Simulation summary

Within HSE12+SOC, Cu2MgSiS2Te2 (Fmm2) is found to have a K_0 of 57 GPa.
Within SevenNet-l3i5 (machine-learned potential), NaScCdH6 (P-6) is found to have a volume of 10.7 Å3/atom.
TaPt (P4/nmm) (biaxially strained by +3% in the (100) plane) was studied in EAM (force field), where its strain energy per atom equals 9.454 meV/atom and its average in-plane stress (tensile positive) equals 2.930 GPa.
Within HSE12s, VRh3 (R-3m) is found to have a volume of 13.1 Å3/atom. Experimentally, VRh3 (Pm-3m) has a volume of 13.55 Å³/atom (diffraction).
Within GGA-PBEsol, LiPdAu6 (I4/mmm) (remark: without LO-TO splitting) is found to have a highest Γ-point phonon frequency of 353 cm-1.
Ba4Hf3ZrO12 (P4/mmm) was studied in GGA-PBEsol, where its softest optical mode frequency at q = 0 (negative if unstable) equals 53.63 cm-1, its average high-frequency dielectric constant equals 4.804, its direction-averaged n(0) equals 2.192 and its extraordinary minus ordinary refractive index equals 0.000.
Within GGA-PBEsol, rock-salt gallium mononitride (Fm-3m) (+1% [001] uniaxial strain) is found to have a strain energy per atom of 0.602 meV/atom and a stress along the uniaxial loading direction (positive for tension) of 2.401 GPa.
Within WC, BeCdSe2 (P-4m2) is found to have a volume of 22.0 Å3/atom.
Ge2Bi2Se5 (R3m) was studied in rev-vdW-DF2, where its volume equals 27.6 Å3/atom.
Within TASK, alpha-divanadium pentoxide (Pmmn) (applied [010]–[100] shear of +1.5%) is found to have a calculated electronic band gap of 2.55 eV. Experimentally, unstrained V2O5 (Pmmn) has a band gap of 2.35 eV.
Al2SiO5 (Cmcm) was studied in r2SCAN meta-GGA, where its cell length a equals 3.530 Å, its lattice parameter b equals 9.182 Å, its lattice parameter c equals 9.083 Å, its D_calc equals 3.656 g/cc, its mean nearest-neighbor separation equals 1.774 Å and its average bond length from Si to its 6 closest atoms equals 1.799 Å. In the lab, Al2SiO5 (andalusite, Pnnm) shows a density of 3.17 g/cm³ (specific gravity).
Within DFT-LDA, PbSnSe2 (P4/mmm) (ε_biax = +1.6% in the (001) plane, all other strains zero) is found to have a calculated electronic band gap of 0.00 eV.
2H-tungsten(IV) selenide (applied [11-20]–[1-100] shear of +1.2%) was studied in PET-OMAD-S+D3(BJ) (machine-learned potential) (remark: without LO-TO splitting), where its highest Γ-point phonon frequency equals 313 cm-1. As measured, unstrained WSe2 (P63/mmc) has a highest zone-centre phonon of 310 cm⁻¹ (resonant Raman scattering).
Within SCAN, Ti2Re (P-3m1) (remark: doubtful: it includes the strain energy of another functional's geometry) is found to have an E_f of -0.39 eV atom⁻¹.
ZnHg3SSe2Te (Pmm2) was studied in PET-OMAD-S (machine-learned potential), where its transverse wave speed c_T in a polycrystalline solid equals 1.407 km s⁻¹ and its Debye temperature from elastic constants equals 156.7 K.
In3AuSb4 (I-42m) was studied in WC, where its softest optical mode frequency at q = 0 (negative if unstable) equals 31.54 cm-1.
Within SevenNet-0 (machine-learned potential), MgHgO2 (R-3m) is found to have a Voigt–Reuss–Hill shear modulus of 24.84 GPa, a polycrystalline Young's modulus (Hill) of 68.72 GPa, a single-crystal elastic constant C11 of 135.9 GPa, a single-crystal elastic constant C12 of 45.62 GPa, a single-crystal elastic constant C13 of 53.59 GPa and a single-crystal elastic constant C33 of 401.6 GPa.
GeBi4Te7 (P-3m1) (applied [1-100]–[0001] shear of +4.5%) was studied in r2SCAN+rVV10, where its mean nearest-neighbor separation equals 3.037 Å, its shortest Te nearest-neighbour distance equals 2.975 Å and its d_max from Te to its first coordination shell equals 3.272 Å.
BaPbO3 (barium lead oxide) (R3m) was studied in SevenNet-0 (machine-learned potential), where its softest optical mode frequency at q = 0 (negative if unstable) equals 52.41 cm-1.
Within HISS, Ti2CoAl3 (P4/mmm) is found to have a volume of 14.3 Å3/atom.
Si2Ge3C (Imm2) (applied [010]–[100] shear of +0.75%) was studied in MACE-MPA-0 (machine-learned potential), where its strain energy per atom equals 0.078 meV/atom and its shear stress τ equals 0.182 GPa.
ScAlN2 (P4/mmm) (under 6 GPa pressure) was studied in r2SCAN meta-GGA, where its (V − V_0)/V_0 equals -2.430 %.
Within GGA-PBEsol, CaPd2P2 (P4/mmm) is found to have a volume of 16.5 Å3/atom.
NbWIrO9 (P3m1) was studied in vdW-DF2, where its DOS within ~0.4 eV of E_F equals 0.380 states/eV per atom.